DFT results

Formula  Space group  Case  Theory  Remark  Result  experiment
clinoenstatite-type magnesium metagermanate  -  Zn_Mg center (site 1 of 2), substituted fraction x = 1/8  DD-r2SCANH  -  theoretical largest gap near EF 6.324 eV; theoretical energy gap between occupied and unoccupied states 6.324 eV  undoped MgGeO3 (Pbca): optical gap 5.68 eV (polycrystal, 295 K, diffuse reflectance)
ordered Cd0.75Hg0.25Te  #121  Al_Cd center (site 2 of 2), substituted fraction x = 1/15  DFT (r2SCAN)  doubtful  substitution energy 0.7 eV  -
ordered PtS0.5Se1.5  -  two-dimensional crystal  WC  doubtful  electron affinity (EA) 4.7 eV  -
Y3Ru2Zn  P4/mmm  -  WC  -  density of states within about 0.2 eV of the Fermi energy 0.648 states/eV per atom  -
Al2 Au2 Cu3  #12  (001) surface plane, 6.3 Å thick  DFT (r2SCAN)  -  mean NN distance 2.539 Å; film thickness measured between the outermost atomic centers 4.746 Å; minimum distance between any two atoms 2.493 Å  -
tetradymite-type Sb2SeTe2  R-3m  Ti substituting for Sb, 1 in 14  rVV10  doubtful: the moment doesn't fit the electron count, so bands are partly filled on this k-mesh  total magnetization of the cell 0.750 Bohr magnetons; maximum site-projected spin moment 0.608 Bohr magnetons  -
Rh1 Ti7  #71  (010) surface plane, 11.2 Å thick  DFT (PBEsol)  -  surface energy 2.0 J m-2  -
Al7 As4 Ga1 Sb4  #146  -  DFT (r2SCAN)  -  a 10.28 Å; length of lattice vector c 12.60 Å  -
Pd1 Zn7  #225  Li_Pd center, substituted fraction x = 1/4  optB88-vdW  doubtful: it includes the strain energy of another functional's geometry  substitution energy 0.5 eV  -
La1 Mg2 Zn2  -  thin film exposing the (100) face, slab thickness of about 9 Å, surface indexed in the ordered cell  DFT (r2SCAN)  -  density of states within about 0.2 eV of the Fermi energy 0.761 states/eV per atom  -
Ca1 Fe4 Sb12  #204  V_Sb[0] center, 34-site supercell, all Δμ = 0 relative to the elemental phases  MACE-MPA-0 (machine-learned potential)  -  formation enthalpy 2.3 eV  -
Sr2Ag4ZnSn3  P-4m2  -  DFT (r2SCAN)  -  a 4.642 Å; length of lattice vector c 11.37 Å  -
Ta2Co2AlSb  I-42d  (110) surface, 4.1 Å film  r2SCAN+rVV10  -  work function φ 4.4 eV  -
Cu5 Mg1  #216  V_Cu[0] center (6-fold site), 48-atom supercell  DFT-LDA  -  density of states within about 0.4 eV of the Fermi energy 0.347 states/eV per atom  -
MgTe2 (magnesium ditelluride)  #58  (010) surface plane, 10.6 Å thick  HISS+SOC  -  theoretical min. direct gap 1.645 eV  -
Pd1 Pt1 Sc1 Zr1  -  thin film exposing the (110) face, roughly 9 angstroms thick  DFT (PBEsol)  -  a 4.649 Å; unit cell dimension b 6.574 Å; mean NN distance 2.704 Å; thickness excluding van der Waals radii 7.289 Å  -
Co1 Cu4 Pt1  #164  (10-10) surface plane, 9.0 Å thick  HSE12s  doubtful: it includes the strain energy of another functional's geometry  surface energy 1.5 J m-2  -
B3 Nb1 Sc1  #63  B_i[0] center, 50-site supercell, all Δμ = 0 relative to the elemental phases  SevenNet-0 (machine-learned potential)  -  formation enthalpy 1.0 eV  -
Co4 Ni1 Ru1  #38  (110) surface plane, 5.3 Å thick  hybrid DFT (HSE06)  -  theoretical energy band gap 0.0 eV  -
N4 Nb3 V1  #156  -  DFT (r2SCAN)  -  V/N 12 Å³/atom  -
Pd2 Sb1 Zr1  #194  Ga_Sb center, substituted fraction x = 1/8  MACE-MPA-0 (machine-learned potential)  -  substitution energy -0.3 eV  -
ZrNbGa  I4/mmm  -  DFT (PBEsol)  -  ΔHf -0.5 eV atom⁻¹  -
MgHf2In3  P4/mmm  (110) surface, 6.6 Å film  DFT (PBEsol)  -  surface energy 1.2 J m-2  -
Ru2 V1 Zn1  #71  -  HSE03  -  density of states within about 0.4 eV of the Fermi energy 0.686 states/eV per atom  -